First-principles data

Ga$_4$Te$_2$SeS, two-dimensional crystal, +2% uniaxial strain along the shortest lattice vector, other dimensions fixed
functional: LDA
electron affinity: 4.24 eV

Li2ZnOSe (P4/mmm)
functional: MACE-MPA-0 (machine-learned potential)
bulk modulus: 70 GPa

SnGe (#194)
functional: GGA-PBEsol
energy of formation: 0.14 eV/atom

cubic perovskite PbHfO$_3$
functional: GGA-PBEsol
volume: 14.0 Å³/atom
observed: PbHfO3 (Pbam): volume 14.10 Å³/atom (100 K, diffraction)

cubic SrF$_2$ (#225), +1% isotropic strain within the (110) plane
functional: PBE+D3(BJ)+SOC
remark: without LO-TO splitting
top optical phonon: 293 cm-1
observed: unstrained SrF2 (fluorite, Fm-3m): highest zone-centre phonon 383 cm⁻¹ (300 K)

rutile TiO$_2$
functional: rigid-ion Morse (force field)
shear modulus (Hill average): 131.7 GPa
Young's modulus (Hill average): 331.0 GPa
elastic constant C11: 348.1 GPa
elastic constant C12: 160.4 GPa
elastic constant C13: 144.8 GPa
elastic constant C33: 456.6 GPa
observed: shear modulus 111 GPa (rutile), Young's modulus 290 GPa (rutile), C11 270 GPa (rutile, single crystal), C12 176 GPa (rutile, single crystal, 293 K), C13 146 GPa (rutile, 298 K), C33 483.95 GPa (rutile, single crystal, 298 K)

Ti$_2$WGe$_6$ (#21), +3% isotropic strain within the (001) plane
functional: MACE-MPA-0 (machine-learned potential)
volume: 16.4 Å³/atom

TaZn$_3$ (#221)
functional: PET-OMAD-S (machine-learned potential)
energy of formation: -0.10 eV/atom

Ti$_2$HgC$_2$ (#99), -0.75% strain applied along the [110] axis
functional: GGA-PBE
computed band gap: 0.00 eV

2H-SnS$_2$ (#164)
functional: SevenNet-l3i5+D3(BJ) (machine-learned potential)
energy of formation: -0.54 eV/atom
observed: formation enthalpy -167 kJ/mol (298 K)

InGa$_2$AlSb$_4$ (#25)
functional: r²SCAN
mean electron mass: 0.04 m_e

In$_2$BN$_3$ (#156)
functional: LAK
computed smallest direct gap: 0.614 eV

wurtzite InAs
functional: r²SCAN
energy of formation: -0.39 eV/atom
observed: InAs (F-43m): formation enthalpy -13.5 kcal/mol (298 K)

wurtzite InN (#186), -2.25% (11$\bar{2}$0) biaxial strain, out-of-plane dimension fixed
functional: GGA-PBEsol
lowest optical phonon at the zone centre (negative if imaginary): 78.88 cm⁻¹

BaSrTi2O6 (Fm-3m), +1% biaxial strain in the (111) plane
functional: GGA-PBE
energy relative to the unstrained cell: 2.560 meV/atom
mean in-plane stress, positive in tension: 3.461 GPa

Ba$_2$ZnO$_3$ (#15)
functional: GGA-PBE
energy of formation: -2.37 eV/atom

Ba$_2$TiSnO$_6$ (#123), +0.75% strain applied along the [100] axis
functional: SevenNet-0 (machine-learned potential)
energy relative to the unstrained cell: 0.493 meV/atom
uniaxial stress, positive in tension: 1.505 GPa

MgZn$_2$O$_3$ (#156), +1.2% isotropic strain within the (0001) plane
functional: rigid-ion Morse (force field)
volume: 11.8 Å³/atom

HfTaC$_2$ (#166)
functional: GGA-PBE
density of states within about 0.2 eV of the Fermi level: 0.284 states/eV per atom
mean Fermi velocity: 7.384 10⁵ m/s

NbSeTe (#186)
functional: r²SCAN
density of states within about 0.2 eV of the Fermi level: 0.978 states/eV per atom

Ga$_3$AsSb$_2$ (#156)
functional: PET-MAD-S 1.6 (machine-learned potential)
volume: 26.9 Å³/atom

TiMoS$_4$ (#187), lattice fixed to that of WMoS$_4$
functional: PBE+D3(BJ)
remark: doubtful
density of states within about 0.2 eV of the Fermi level: 0.155 states/eV per atom

Pd2InAl3 (Fmm2), +1% biaxial strain in the (100) plane
functional: GGA-PBEsol
volume: 17.1 Å³/atom

ZrSnTe4, sheet, +0.8% biaxial strain in its plane
functional: LDA
remark: doubtful
density of states within about 0.2 eV of the Fermi level: 0.343 states/eV per atom